formula & symmetry & system & theory & calculated band gap E$_g$ [eV] & expt. \\
\hline
cubic Ir$_2$TiGa & Fm$\bar{3}$m & - & hybrid DFT (HSE06) & 0.00 & - \\
monoclinic antimony sulfide & P2$_1$/c & - & r2SCAN+D3(BJ)-ATM+SOC & 1.77 & Sb2S3 (stibnite, Pnma): band gap = 1.72 eV \\
orthorhombic Al$_2$B$_3$As$_3$Sb$_2$ & Imm2 & pressure: 4 GPa & DFT (r2SCAN) & 0.00 & - \\
Pd5CdAs & P4/mmm & on the lattice of Pd5InAs & DFT-PBEsol & 0.00 & - \\
orthorhombic In$_2$Al$_3$As$_3$Bi$_2$ & Imm2 & in the unit cell of In$_2$Al$_3$As$_3$Sb$_2$ & vdW-DF-cx & 0.00 & - \\
tetragonal IrPtNiAl$_3$ & P4mm & - & hybrid DFT (HSE06) & 0.00 & - \\
NaCuF2 & R-3m & - & DFT-PBEsol & 1.95 & - \\
monoclinic niobium oxide dibromide & C2 & - & DFT-PBEsol & 0.79 & - \\
tetragonal ordered In$_{0.2}$Ga$_{0.4}$Al$_{0.4}$As & I$\bar{4}$m2 & - & hybrid DFT (HSE06) & 1.44 & - \\
tetragonal ScCu$_2$Ga & P4/mmm & - & SCAN & 0.00 & - \\
rhombohedral MgGa$_2$HfO$_6$ & R3 & - & hybrid DFT (HSE06) & 5.44 & - \\
trigonal AgLi$_2$LaP$_2$ & P$\bar{3}$m1 & uniaxial strain ∥ [0001]: -1.5% & TASK & 1.09 & - \\
trigonal MgScCu$_2$Ga$_2$ & P$\bar{3}$m1 & - & LDA+SOC & 0.00 & - \\
2H-molybdenum ditelluride & P6$_3$/mmc & - & r2SCAN+rVV10 & 0.87 & band gap = 0.83 eV (2H hexagonal) \\
hexagonal Zr$_3$PtPd$_2$Al$_3$ & P$\bar{6}$2m & - & LAK & 0.00 & - \\
monoclinic K$_4$CaSnSe$_2$Te$_2$ & Pm & in the unit cell of K$_4$SnPbSe$_2$Te$_2$ & revM06 & 3.24 & - \\
tetragonal Mg$_3$NbIr$_4$ & P4/mmm & - & hybrid DFT (HSE06) & 0.00 & - \\
monoclinic Fe$_6$Co$_4$NiPt & C2/m & - & DFT-PBEsol & 0.00 & - \\
hexagonal vanadium ditelluride & P$\bar{6}$m2 & - & LDA (VWN) & 0.00 & - \\
tetragonal Ta$_3$WMo$_2$ & P4/mmm & - & HSE12s & 0.00 & - \\
monoclinic ordered Hf$_{0.5}$Ti$_{0.5}$S$_2$ & C2/c & - & hybrid DFT (HSE06) & 1.21 & - \\
orthorhombic PtRh$_2$Cd & Cmmm & in the unit cell of PtRh$_2$Zn & HSE03 & 0.00 & - \\
trigonal Sn$_4$TiS$_4$Se$_6$ & P3m1 & - & optB88-vdW & 0.28 & - \\
MoNi & P4/mmm & - & HISS & 0.00 & - \\